Simulation summary

RbNaBe2Sb2 (P-3m1) by DFT (r2SCAN) → density 3.88 g/cm³, energy above competing phases 28 meV/atom, cohesive energy 2.74 eV/atom
LaRu2B2 (Fddd) by DFT (r2SCAN) → density 7.97 g/cm³, energy above competing phases -64 meV/atom, cohesive energy 6.37 eV/atom, states at Fermi level 0.38 per eV per atom
YAsSe (P4/nmm) by DFT (r2SCAN) → density 6.03 g/cm³, cohesive energy 4.81 eV/atom, states at Fermi level 0.118 per eV per atom
U2MoO7(PO4) (I-4m2) by DFT (r2SCAN) (remark: the magnetic order is undecided) → net moment 0.07 μB per atom
PdSnF6 (R-3) by DFT (PBE) → density 4.52 g/cm³, energy above competing phases -46 meV/atom, cohesive energy 3.67 eV/atom
KN3 (P2/m) by DFT (r2SCAN) → volume 17.0 Å³ per atom [measured: KN3 (I4/mcm): volume 16.62 Å³/atom (diffraction)]
Sr3ZnCoO6 (R-3c) by DFT (r2SCAN) → energy of formation -2.33 eV per atom
BaSrV2O6 (Fm-3m) by DFT (r2SCAN) → bulk modulus 192 GPa
Li2CoI4 (I-42m) by r2SCAN+U+rVV10 → volume 34.2 Å³ per atom
BaMg2Si2 (I4/mmm) by DFT (r2SCAN) → net moment 0.00 μB per atom
Mn3O4F (C2/c) by r2SCAN+U → net moment 0.00 μB per atom
Lu3Cu4Ge4 (Immm) by DFT (r2SCAN) → net moment 0.00 μB per atom
CrSeCl (Pmmn) by DFT (PBE) → density 3.61 g/cm³, cohesive energy 3.54 eV/atom
NaTl2AlF6 (Fm-3m) by DFT (r2SCAN) → energy of formation -3.00 eV per atom
Ho5In3 (I4/mcm) by DFT (PBEsol) (remark: 4f levels left out) → calculated band gap 0.00 eV
KTe (P-62m) by r2SCAN+rVV10 → volume 41.9 Å³ per atom [measured: volume 43.66 Å³/atom (diffraction)]
(H3O)H2PO3 (P1) by r2SCAN+rVV10 → energy of formation -1.29 eV per atom
Rb3K3Fe2F12 (Ia-3d) by r2SCAN+U → volume 19.2 Å³ per atom
LiMnOF (P3m1) by r2SCAN+U → calculated band gap 1.93 eV
RbGdTe4 (P4/nbm) by DFT (r2SCAN) → largest atomic moment 7.07 μB, magnetisation 0.00 T, lead of parallel spins over the best other order -3 meV per magnetic atom
AuBe5-type ZrNi5 (F-43m) by DFT (PBE) → net moment 0.10 μB per atom
CsP2N3F2 (P31m) by r2SCAN+rVV10 → volume 15.2 Å³ per atom
(SCl2)(PSCl3) (P1) by r2SCAN+D4 → energy of formation -0.54 eV per atom
HgAl2CrF8 (Cmmm) by hybrid DFT (HSE06) → net moment 0.00 μB per atom